DFT results

GLLB-SC gives KGaSe2 (I-42d, no. 122) ((001) in-plane biaxial strain of +1.6%) a calculated Eg^dir of 3.110 eV. GFN1-xTB (tight binding) predicts that Si11C (Pm, no. 6) (+1% (001) biaxial strain, out-of-plane dimension fixed) (remark: doubtful: the gap is so narrow that the bands may be crossed or inverted) has a calculated Eg^dir of 0.021 eV. HSE06@PBE predicts that Zr7P4O8 (P-1, no. 2) (under uniaxial strain of +1.5% in the [010] direction) has a calculated Eg^dir of 1.663 eV. Experimentally, RbI (rocksalt, Fm-3m) at ambient pressure has a band gap of 6.1 eV. HSE06@PBE predicts that rock-salt RbI (Fm-3m) (at 1 GPa) has a calculated Eg^dir of 4.902 eV. GW (G0W0@PBE) predicts that CaH2O2 (P-3m1) (+4.5% biaxial strain in the (0001) plane, other dimensions held) has a calculated Eg^dir of 6.416 eV. Experiment gives Ga0.5In0.5As (alloy, F-43m) a band gap of 0.72 eV (polycrystal, 300 K, direct, n = 5e16 to 2.5e18 cm-3, photoconductivity). HSE03 predicts that CuAu-I ordered InGaAs2 has a calculated Eg^dir of 0.554 eV. PBE0@PBE gives a sheet of ZrSn3S8 a calculated Eg^dir of 2.817 eV. GW (G0W0@PBE) predicts that CdZnTe2 (P-4m2, no. 115) (under uniaxial strain of +1.6% in the [001] direction) has a calculated Eg^dir of 1.338 eV. DFT-PBE gives Ga2Al3As5 (I-4m2, no. 119) a calculated Eg^dir of 0.992 eV. hybrid DFT (HSE06) gives a sheet of GeSSe a calculated Eg^dir of 1.419 eV. PBE0@PBE gives Cs2AgLaCl6 (Fm-3m, no. 225) a calculated Eg^dir of 6.696 eV. In experiments on unstrained SnS2 (P-3m1), the smallest direct gap is 2.88 eV (optical measurement). GW (G0W0@LDA) gives 2H-SnS2 ((0001) in-plane biaxial strain of -0.8%) a calculated Eg^dir of 2.655 eV. DFT (r2SCAN) gives rutile-type CaBr2 a calculated Eg^dir of 5.010 eV. DFT-PBEsol predicts that Sc3InN4 (C2/m, no. 12) has a calculated Eg^dir of 1.391 eV. Measurements on Cu2O (Pn-3m) find a band gap of 2.1 eV (cuprite). HSEsol predicts that Cu2O (Pn-3m) has a calculated Eg^dir of 2.076 eV. DFT-PBE gives Lu2CdSe4 (Fd-3m, no. 227) ((110) in-plane biaxial strain of +0.5%) a calculated Eg^dir of 0.605 eV. DFT-PBEsol predicts that Ge5SiN8 (I-4, no. 82) ((001) in-plane biaxial strain of -2.4%) has a calculated Eg^dir of 2.531 eV. TASK predicts that B3Sb2As (Imm2, no. 44) ((001) in-plane biaxial strain of +1.5%) has a calculated Eg^dir of 1.612 eV. DFT (LDA) gives a sheet of Y2Te2Se a calculated Eg^dir of 1.365 eV. GW (G0W0@LDA) predicts that CsRbClI (P4mm, no. 99) ((001) in-plane biaxial strain of -2.4%) has a calculated Eg^dir of 6.324 eV. hybrid DFT (HSE06) gives Mg3SeTe2 (P3m1, no. 156) a calculated Eg^dir of 2.868 eV. DFT (r2SCAN) predicts that NaLaZrTiO6 (P2/m, no. 10) has a calculated Eg^dir of 2.836 eV. DFT (r2SCAN) gives 2H-MoS2 (P63/mmc) (at 1 GPa) a calculated Eg^dir of 1.783 eV. HSE06@PBE gives AuAlAsI (R3m) (+1.6% biaxial strain in the (0001) plane) a calculated Eg^dir of 1.619 eV. Measurements on LuPO4 (I41/amd) find an optical gap of 8.6 eV (host exciton creation energy). hybrid DFT (HSE06) predicts that zircon-type LuPO4 (I41/amd, no. 141) has a calculated Eg^dir of 7.991 eV. vdW-DF-cx predicts that Ba4Zr3SnO12 (P4/mmm, no. 123) ((001) in-plane biaxial strain of -1%) has a calculated Eg^dir of 2.981 eV. HSE06@PBE predicts that K2PbSnO3 (C2) (+1% biaxial strain in the (001) plane) (remark: doubtful: the step to a band edge, which was taken from another method's bands, may not hold here) has a calculated Eg^dir of 1.914 eV. When unstrained SiO2 (P42/mnm) is measured, the optical gap is 8.75 eV (single crystal, 290 K, optical absorption threshold). GW (G0W0@PBEsol) gives low quartz (SiO2) ((0001) in-plane biaxial strain of -1.5%) a calculated Eg^dir of 8.974 eV. RPBE gives Sr2TiSnO6 (P4/mmm) a calculated Eg^dir of 2.992 eV. HSE06@PBE gives Sr2GaSbO6 (I4/m) a calculated Eg^dir of 2.665 eV. As measured, Mo0.25W0.75S2 (alloy, P63/mmc) has a band gap of 2.27 eV (1 layer, 300 K, scanning tunnelling spectroscopy). r²SCAN+rVV10 gives W3MoS8 (P-6m2, no. 187) a calculated Eg^dir of 1.549 eV. GW (G0W0@LDA) gives ScTaO4 (Cmmm) a calculated Eg^dir of 4.318 eV.